Calculated properties

formula  space group  system  functional  result  lab value
Sc5In4Ga  P4/mmm  -  r2SCAN  a 3.200 Å; lattice constant c 21.03 Å; theoretical density 5.813 g cm⁻³; mean nearest-neighbor separation 3.064 Å; shortest interatomic distance d_min 2.927 Å  -
Ba2LaNbO6  C2/m, no. 12  point defect Sb_Nb, on 1 of 4 sublattice sites  r2SCAN  a 10.54 Å; cell length b 6.094 Å; lattice constant c 6.167 Å; ⟨d_NN⟩ (dopant site, 6-fold coordination) 2.003 Å; relative change in mean atomic volume -0.012 %  -
MgMoN2  P63/mmc  Sb substituting for Mg, 1 in 8  r2SCAN  a 2.946 Å; lattice constant c 10.64 Å; ⟨d_NN⟩ (dopant site, 6-fold coordination) 2.246 Å; relative change in mean atomic volume 3.645 %  -
β-Zn2V2O7  C2/m  Co substituting for V, 16.7% Co  r2SCAN  a 6.601 Å; cell length b 8.411 Å; lattice constant c 5.010 Å; ⟨d_NN⟩ (dopant site, 4-fold coordination) 1.739 Å; relative change in mean atomic volume 0.390 %  -
BaSO4  Pnma, no. 62  -  r2SCAN  a 8.905 Å; cell length b 5.453 Å; lattice constant c 7.177 Å  a = 8.886, b = 5.455, c = 7.16 Å (single crystal, 300 K, single-crystal X-ray diffraction, on the paper's own axes)
ScHf3Zr2  P-62m, no. 189  -  r2SCAN  a 5.592 Å; lattice constant c 5.079 Å  -
Ca2SnO4  Imma  Bi substituting for Sn, 1 in 4  r2SCAN  a 6.580 Å; cell length b 6.694 Å; lattice constant c 9.529 Å; ⟨d_NN⟩ (dopant site, 6-fold coordination) 2.258 Å; relative change in mean atomic volume 2.459 %  -
half-Heusler ThRhSb  -  point defect Se_Sb, on 1 of 8 sublattice sites  r2SCAN  a 6.685 Å; ⟨d_NN⟩ (dopant site, 4-fold coordination) 3.061 Å; relative change in mean atomic volume -0.844 %  -
UCo2Ge2  Cmmm, no. 65  point defect Sn_Ge (site 1 of 2), on 1 of 12 sublattice sites  PBEsol  a 5.688 Å; cell length b 5.669 Å; lattice constant c 9.565 Å; ⟨d_NN⟩ (dopant site, 5-fold coordination) 2.491 Å; relative change in mean atomic volume 1.868 %  -
L10 VIr  P4/mmm, no. 123  point defect Ta_V, on 1 of 16 sublattice sites  r2SCAN  a 2.747 Å; lattice constant c 3.656 Å; ⟨d_NN⟩ (dopant site, 12-fold coordination) 2.758 Å; relative change in mean atomic volume 1.146 %  -
Sr3Ga2GeSi  C2  Zn substituting for Ge, 1 in 5  r2SCAN  a 6.366 Å; cell length b 19.08 Å; lattice constant c 4.213 Å; ⟨d_NN⟩ (dopant site, 2-fold coordination) 2.493 Å; relative change in mean atomic volume 0.755 %  -
Cu2CdO4  I41/a  Al substituting for Cd, 1 in 4  r2SCAN  a 5.490 Å; lattice constant c 9.512 Å; ⟨d_NN⟩ (dopant site, 8-fold coordination) 2.202 Å; relative change in mean atomic volume -3.945 %  -